Computed values

formula & space group & system & functional & atomic volume [Å³ per atom] & measured \\
\hline
ordered Zr$_{0.5}$Ti$_{0.5}$Se$_2$ & I-4m2 & - & PET-OMAD-S (machine-learned potential) & 23.3 & Zr0.5Ti0.5Se2 (P2/m): volume = 23.13 Å³/atom (diffraction) \\
InAuAs$_2$ & P4/mmm & - & DFT-PBE & 21.7 & - \\
ordered ZrS$_{1.5}$Se$_{0.5}$ & P3m1 & - & PBE+D3(BJ) & 22.6 & - \\
Hf4AlSiC2 & Pm & at 20 GPa & PET-OMAD-S (machine-learned potential) & 13.8 & - \\
MoSTe & P-3m1 & biaxially strained by +0.8% in the (0001) plane & PBE+D3(BJ) & 20.8 & - \\
Cd$_2$SnSe$_2$Te & P3m1 & 3 GPa & DFT (LDA) & 23.6 & - \\
Ti$_2$N$_2$O & Cmc2$_1$ & - & MACE-MPA-0 (machine-learned potential) & 16.9 & - \\
GeSiO4 & C2 & +3% biaxial strain in the (010) plane & MACE-MPA-0 (machine-learned potential) & 17.4 & - \\
Zn2SeTe & P3m1 & - & PBE+D3 & 26.4 & - \\
MoCrC$_2$ & R-3m & biaxially strained by +1% in the (0001) plane & MACE-MPA-0 (machine-learned potential) & 9.4 & - \\
SnGe$_9$Si$_2$ & P3m1 & biaxially strained by -1.2% in the (0001) plane & DFT-PBEsol & 22.8 & - \\
AlB$_2$N$_2$P & P3m1 & - & DFT (LDA) & 9.3 & - \\